At the DFT-r2SCAN level, Y2WO6 (yttrium oxytungstate) (space group P42/mnm) shows a volume per atom of 13.5 Å³/atom. Experimentally, Y2WO6 (P212121) has a volume of 12.98 Å³/atom (diffraction).
At the r²SCAN+rVV10 level, NaMg2GaTe4 (space group I-42m) shows a magnetic moment of 0.00 Bohr magnetons per atom.
At the DFT-r2SCAN level, a (3 1 1) slab of Ta2O5 (tantalum pentoxide) (space group Fm-3m) shows a surface energy σ of 1.16 J/m2.
According to DFT-r2SCAN, Cr3Si5B (space group C2) has a compression modulus of 222 GPa.